Calculated properties

[r2SCAN] cubic Cr3CaCs4Br12 [Im-3]: calculated energy gap = 0.63 eV
[HSE06] orthorhombic ordered K0.5Na0.5F [Pnma]: calculated energy gap = 8.17 eV
[HSE06] triclinic ordered NbTeI1.5Cl1.5 [P-1]: calculated energy gap = 1.64 eV
[HSE06] rhombohedral TaTlN2 [R-3m]: calculated energy gap = 0.47 eV
[HSE06 with spin-orbit coupling] cubic Au3Y3Sb4 [I-43d]: calculated energy gap = 0.86 eV
[HSE06] trigonal aluminum arsenite (AlAsO3) [P-31c]: calculated energy gap = 5.03 eV
[r2SCAN+U] rhombohedral RuScNi2O6 [R3]: calculated energy gap = 0.97 eV
[r2SCAN] MnNi6Ge [Fm-3m]: calculated energy gap = 0.00 eV
[HSE06] orthorhombic AlSO4F [Pnma]: calculated energy gap = 8.46 eV
[HSE06] trigonal K4Te2CO3 [P-3m1]: calculated energy gap = 1.96 eV
[r2SCAN] monoclinic FeKTe2 [C2/c]: calculated energy gap = 0.77 eV
[r2SCAN] hexagonal manganese phosphide (MnP) [P-6m2]: calculated energy gap = 0.00 eV [measured: MnP (Pnma): band gap = 0 eV (a metal, no gap)]
[HSE06] TlLuYCl7 [R3]: calculated energy gap = 5.45 eV
[evGW0] rhombohedral Ca2SrBr6 [R-3]: calculated energy gap = 7.50 eV
[r2SCAN+rVV10] CmBO3 [Pnma]: calculated energy gap = 3.70 eV
[r2SCAN] cubic perovskite barium metasilicate: calculated energy gap = 2.26 eV
[HSE06] tetragonal holmium oxybromide (HoOBr) [P4/ncc] (remark: 4f levels left out): calculated energy gap = 5.77 eV
[PBE] tetragonal MgBaTe2 [I4/mcm]: calculated energy gap = 1.27 eV
[HSE06] orthorhombic NiK2Sb2 [Cmcm]: calculated energy gap = 1.12 eV
[HSE06] tetragonal CdMgBaAs2 [I-4m2]: calculated energy gap = 0.82 eV
[HSE06] rock-salt europium telluride: calculated energy gap = 0.75 eV [measured: optical gap = 2.0 eV (NaCl structure, 300 K, absorption edge, optical absorption)]
[r2SCAN] CaCd2Si2 [I4/mmm]: calculated energy gap = 0.00 eV
[HSE06] rhombohedral sodium orthoborate (Na3BO3) [R-3c]: calculated energy gap = 3.94 eV
[HSE06] trigonal Au3RbS2 [P-3m1]: calculated energy gap = 2.36 eV